FeNbSb half-Heusler by r2SCAN => formation energy -0.25 eV/atom
InSbSe3 (R3m, no. 160) by rev-vdW-DF2 => formation energy -0.38 eV/atom
Mo7Zr4TeO32 (P1, no. 1) by r2SCANh => formation energy -2.40 eV/atom
HfIn16Sc15S48 (P1, no. 1) by HSE06+D3 => formation energy -1.40 eV/atom
Ag24P7NSe32 (Cm, no. 8) by r2SCANh => formation energy -0.13 eV/atom
Cu2ZnSnTeSe3 (Cm) by r2SCAN => formation energy -0.41 eV/atom
K2NiF4-type SnBa2O4 by r2SCAN => formation energy -2.58 eV/atom
BaSeF (Cmce, no. 64) by HSEsol => formation energy -2.82 eV/atom
2H-NbLiS2 by r2SCAN+rVV10 => formation energy -1.52 eV/atom
SnAg4Se5 (P-1, no. 2) by r2SCAN+rVV10 => formation energy -0.16 eV/atom
TlAg11V12F72 (C2/m) by r2SCAN => formation energy -2.56 eV/atom
HfBe8Ag16Si7Te32 (I-4, no. 82) by HSEsol => formation energy -0.26 eV/atom
Pb3AgZr5 (P63/mcm, no. 193) by r2SCAN => formation energy -0.34 eV/atom
BiHgAs (Pmn21, no. 31) by r2SCAN+rVV10 => formation energy -0.01 eV/atom
BeZn8Cd3Te12 (P1, no. 1) by HSEsol => formation energy -0.55 eV/atom
ThNI (P4/nmm, no. 129) by r2SCAN+rVV10 => formation energy -2.06 eV/atom
Ru3NiGd2 (R-3m, no. 166) by r2SCAN => formation energy -0.29 eV/atom
Th2Ru (I4/mcm), no spin by r2SCAN => formation energy -0.34 eV/atom
Zn4Te3Se (I-42m, no. 121) by r2SCAN+rVV10 => formation energy -0.59 eV/atom
AgTlSe (Pnma, no. 62) by r2SCAN+rVV10 => formation energy -0.30 eV/atom [experiment: formation enthalpy -74.3 kJ/mol (298 K, EMF)]
ZnAl2Te4 (I-4) by r2SCAN+rVV10 => formation energy -0.55 eV/atom
CdBaAsF (P4/nmm, no. 129) by r2SCAN+rVV10 => formation energy -2.12 eV/atom
Cs4KLiGa2F12 (R-3m) by r2SCAN+rVV10 => formation energy -3.14 eV/atom
PtCa2Si (P21/m, no. 11) by r2SCAN => formation energy -0.86 eV/atom
Ag4TeS5 (I4/m, no. 87) by r2SCAN+rVV10 => formation energy -0.06 eV/atom
HfIr2 (Cmmm) by PBEsol => formation energy -0.84 eV/atom
W2LaLiO8 (P-1, no. 2) by r2SCAN => formation energy -2.75 eV/atom
Mg15ZnGe8Si8N32 (P1) by r2SCANh => formation energy -0.99 eV/atom
Cd3ZnSe4 (P-43m) by r2SCAN => formation energy -0.78 eV/atom
HgMg26Se27 (Fm-3m, no. 225) by r2SCANh => formation energy -1.44 eV/atom
Ag2NaSbO4 (P4122, no. 91) by r2SCAN => formation energy -1.15 eV/atom
V7GaBa24O40 (I-4m2, no. 119) by r2SCAN+U => formation energy -2.93 eV/atom